PW91 predicts that Ag2BiPO6 [R3] has a computed band gap of 0.00 eV.

PBEsol gives In2GaAlP4 [Pmm2] a density of 4.118 g/cm³, a mean distance to the nearest neighbour of 2.417 Å, a lattice constant a of 4.000 Å, a lattice constant b of 8.001 Å, a lattice constant c of 5.673 Å and a mean distance from the P site to its 4 nearest neighbours of 2.454 Å.

r2SCAN gives wurtzite SiGe [P63mc] a volume of 21.3 Å³/atom.

PET-OMAD-S (machine-learned potential) predicts that Cs2SnI6 [Fm-3m] (-2% [001] uniaxial strain) has an energy relative to the unstrained cell of 0.589 meV/atom and a uniaxial stress, positive in tension of -0.210 GPa.

PET-OMat-S (machine-learned potential) predicts that MnFeP2 [Pmn21] has a shear modulus (Hill average) of 120.7 GPa and a Young's modulus (Hill average) of 295.6 GPa.

LDA predicts that SiSn [Pm-3m] has a volume of 20.3 Å³/atom.

PET-OMAD-S (machine-learned potential) gives Ga2BP3 [P3m1] a bulk modulus of 98 GPa.

GW (G0W0@PBE) gives wurtzite AlAs ((0001) biaxial strain, ε = +1.5%) a computed band gap of 2.24 eV. Experiment gives unstrained AlAs (F-43m) a band gap of 2.16 eV.

Tersoff (force field) gives ZnO (+1.6% [1-100] uniaxial strain) (remark: without LO-TO splitting) a highest zone-center phonon of 686 cm-1. In the lab, unstrained ZnO (P63mc) shows a highest zone-centre phonon of 551.7 cm⁻¹ (single crystal, 10 K, inelastic neutron scattering).

PBEsol predicts that Sn2CdSeTe2 [P3m1] has a volume of 28.1 Å³/atom.

PBE predicts that ZrCrN2 [P-3m1] (remark: not the ground state) has a density of states within about 0.2 eV of the Fermi level of 0.338 states/eV per atom, a mean Fermi velocity of 3.247 10⁵ m/s, a spin polarisation near the Fermi level of 45.29 % and a largest spin moment on one atom of 2.182 μB.

PET-OMAD-S (machine-learned potential) predicts that CuAl3 [P4/mmm] has a formation energy of -0.09 eV/atom.

PBE0@PBE predicts that ZnCd2F2Br4 [Immm] has a computed band gap of 3.66 eV.

PBE predicts that Li2TaPO6 [R-3] has a bulk modulus of 183 GPa.

PBE predicts that VSi [Amm2] (+0.5% [001] uniaxial strain) has a lattice constant a of 3.885 Å, a lattice constant b of 2.979 Å, a lattice constant c of 4.573 Å, a density of 4.959 g/cm³, a mean distance to the nearest neighbour of 2.532 Å and a shortest distance from Si to its first shell of neighbours of 2.532 Å.

r2SCAN+D3(BJ) predicts that InGaSe2 [R3m] (under uniaxial strain of +4.5% in the [1-100] direction, other dimensions fixed) has a mean distance to the nearest neighbour of 2.569 Å, a shortest distance from In to its first shell of neighbours of 2.622 Å and a longest distance from In to its first shell of neighbours of 2.641 Å.

LDA gives CeRuPO [P4/nmm] (at 20 GPa) a volume of 13.6 Å³/atom.

r2SCAN+rVV10 gives Pb3TiZr2O9 [Cmmm] (at 3 GPa) (remark: doubtful) a hole mass (harmonic mean over directions) of 0.494 m_e.

PBEsol gives Ga5AlAs6 [P3m1] ((0001) biaxial strain, ε = -1.2%) a lattice constant a of 3.959 Å, a lattice constant c of 19.72 Å, a density of 5.120 g/cm³, a mean distance to the nearest neighbour of 2.434 Å, a shortest distance from As to its first shell of neighbours of 2.433 Å and a longest distance from As to its first shell of neighbours of 2.457 Å.

PBEsol gives Co2Pt2SiGe [P-6m2] a density of states within about 0.2 eV of the Fermi level of 0.705 states/eV per atom, a spin polarisation near the Fermi level of -15.00 % and a largest spin moment on one atom of 0.774 μB.

r2SCAN+D3(BJ) gives Bi3SbSTe5 [P1] a longest distance from S to its first shell of neighbours of 2.852 Å.

PET-OMat-S (machine-learned potential) predicts that HfCrN2 [P-6] (remark: not the ground state) has a shear modulus (Hill average) of 104.8 GPa, a Young's modulus (Hill average) of 272.5 GPa, an elastic constant C11 of 372.1 GPa, an elastic constant C12 of 204.7 GPa, an elastic constant C13 of 116.3 GPa and an elastic constant C33 of 427.8 GPa.

LDA predicts that a freestanding sheet of Ge4SSeTe2 (biaxial in-plane strain ε = +3%) has an ionization potential of 4.69 eV.

PBE+U gives Ca5Mn4CO13 [Pm] a lattice constant a of 8.682 Å, a lattice constant b of 3.683 Å, a lattice constant c of 8.845 Å and a β of the conventional cell of 91.90 °.

PBE+U gives Eu3Sm2Sn2Ge8 [P-3m1] a formation energy of -0.51 eV/atom.

HSE06+D4 predicts that Cd2Cl3Br [P-6m2] has a computed band gap of 2.40 eV.

LDA+SOC gives AcH2 [Fm-3m] (-1.5% [111] uniaxial strain) a volume of 16.1 Å³/atom.

GFN1-xTB (tight binding) gives TiO2-II ((100) biaxial strain, ε = +2%) a volume of 9.4 Å³/atom. Experiment gives unstrained TiO2 (P42/mnm) a volume of 10.38 Å³/atom (diffraction).

PBE+D3 predicts that rhombohedral SbI3 ((0001) biaxial strain, ε = +1%) has a computed smallest direct gap of 1.960 eV. Measurements on unstrained SbI3 (R-3) find a band gap of 2.2 eV.

r2SCAN predicts that Pb7GeO8 [Cm] has a computed band gap of 1.36 eV.

mBJ predicts that akimotoite (MgSiO3) [R-3] (-2% biaxial strain in the (0001) plane) has an electron effective mass of 0.44 m_e.

optB86b-vdW gives GaIn4N5 [R3m] a computed band gap of 0.00 eV. When Ga0.2In0.8N (alloy, P63mc) is measured, the band gap is 0.98 eV (film, 10 K, photoluminescence).